{"formula": "RuNiSi4", "sg": "R-3m", "xc": "PET-OMat-S (machine-learned potential)", "lowest optical phonon at the zone centre (negative if imaginary) [cm⁻¹]": 85.24}
{"formula": "Ge3C", "sg": "P3m1", "xc": "GFN1-xTB (tight binding)", "shear modulus (Hill average) [GPa]": 35.85, "Young's modulus (Hill average) [GPa]": 95.58, "elastic constant C11 [GPa]": 133.5, "elastic constant C12 [GPa]": 78.96, "elastic constant C13 [GPa]": 60.59, "elastic constant C33 [GPa]": 198.1}
{"formula": "Ge₃SiO₈", "sg": "#47", "xc": "HSE06+D3(BJ)", "remark": "doubtful: it includes the strain energy of another functional's geometry", "energy relative to the Immm order [meV/atom]": 10.99}
{"formula": "Hf₄SSe₇", "sg": "#156", "case": "under biaxial strain of +2% in the (0001) plane", "xc": "LDA", "volume [Å³ per atom]": 23.6}
{"formula": "In6Sn", "sg": "C2/m", "case": "+0.75% biaxial strain in the (001) plane", "xc": "SCAN", "remark": "doubtful: the k-mesh, or the interpolation on it, may be too coarse", "density of states within about 0.2 eV of the Fermi level [states/eV per atom]": 0.418}
{"formula": "NbInN₂Br₂", "case": "atomically thin sheet", "xc": "TPSS", "remark": "doubtful", "ionization potential [eV]": 5.97}
{"formula": "Re₄S₅Se₃", "sg": "#156", "xc": "PBE+D3(BJ)", "density [g/cm³]": 9.036, "mean distance to the nearest neighbour [Å]": 2.443, "lattice constant a [Å]": 3.138, "lattice constant c [Å]": 24.61, "mean distance from the Re site to its 6 nearest neighbours [Å]": 2.453}
{"formula": "SrCaMn2Bi4", "sg": "P4mm", "case": "+2.4% uniaxial strain along [100]", "xc": "PET-OMat-S (machine-learned potential)", "remark": "not the ground state", "energy relative to the unstrained cell [meV/atom]": 2.752, "uniaxial stress, positive in tension [GPa]": 1.259}
{"formula": "rhombohedral potassium metaniobate", "sg": "#160", "case": "under biaxial strain of +1.6% in the (0001) plane", "xc": "WC", "hole mass (harmonic mean over directions) [m_e]": 1.737}
{"formula": "hexagonal zinc monoselenide", "xc": "revPBE+D3(BJ)", "volume [Å³ per atom]": 22.3, "experiment": "volume 22.39 Å³/atom (diffraction)"}
{"formula": "Mn₃O₄ (manganomanganic oxide)", "sg": "#43", "case": "-1.6% [001] uniaxial strain", "xc": "optB88-vdW", "net magnetic moment [μB per atom]": 0.00, "experiment": "unstrained Mn3O4 (spinel): saturation moment per atom 0.264 μB (4 K)"}
{"formula": "ZnCdSe₂", "sg": "#115", "xc": "Stillinger-Weber (force field)", "volume [Å³ per atom]": 25.1}
{"formula": "GaCaLiAs₂", "sg": "#156", "xc": "PBE+D3", "remark": "without LO-TO splitting", "highest zone-center phonon frequency [cm⁻¹]": 372}
{"formula": "NaPF4", "sg": "R-3m", "xc": "PET-MAD-S 1.6+D3(BJ) (machine-learned potential)", "lowest optical phonon at the zone centre (negative if imaginary) [cm⁻¹]": -356.8}
{"formula": "Mo₂Nb₃CN₄", "sg": "#38", "xc": "GGA-PBE", "volume [Å³ per atom]": 10.7}
{"formula": "TiHf₃S₈", "sg": "#115", "xc": "GGA-PBE", "volume [Å³ per atom]": 19.9}